Simulation summary

crystal; symmetry; functional; shear modulus μ [GPa]; elastic modulus (E) [GPa]; Poisson's ratio; density [g/cm³]; B [GPa]; Ranganathan–Ostoja-Starzewski anisotropy index; experimental value
quadruple perovskite ErCu3Fe4O12; -; r2SCAN+U; 102; 263; 0.29; 6.46; 213; 0.00; -
Pd9CuSn2; P4/mmm; r²SCAN; 39.8; 111; 0.39; 11.3; 169; 2.2; -
Ir5GaAl4; P4/mmm; r²SCAN; 111; 291; 0.31; 14; 252; 0.18; -
MgZn2Mn3O8; P1; r2SCAN+U; 65.8; 172; 0.31; 5.11; 140; 0.89; -
MgMnSc4S8; R3m; r²SCAN; 24.6; 66.5; 0.35; 2.82; 75.4; 0.90; -
HfNiAuAl; P-3m1; r²SCAN; 74.4; 193; 0.30; 11.8; 160; 0.38; -
Hf2CoCu; P21/m; r²SCAN; 47.9; 130; 0.36; 12.2; 150; 1.3; -
TiPd5Sn; P4/mmm; r²SCAN; 65.3; 172; 0.32; 9.99; 159; 0.55; -
HfO2 (hafnium dioxide); Pca21; r²SCAN; 119; 302; 0.27; 10.5; 222; 0.18; "HfO2 (P21/c): shear modulus 109.2 GPa (powder, sonic resonance at room temperature); HfO2 (PbCl2 type, Pnma): bulk modulus 340 GPa; HfO2 (monoclinic, P21/c): Young's modulus 240 GPa (298 K); HfO2 (phase not stated): Poisson's ratio 0.2; HfO2 (tetragonal, P42/nmc): density 10.01 g/cm³ (high-temperature phase)"
LaHf2Rh2; I4/mmm; r²SCAN; 28.0; 77.6; 0.39; 10.5; 112; 0.33; -
Sc6Rh7Ga16; Fm-3m; r²SCAN; 44.8; 121; 0.35; 7.48; 130; 1.2; -
Sc5RuAl4; P4/mmm; r²SCAN; 52.2; 132; 0.26; 3.87; 90.8; 3.4; -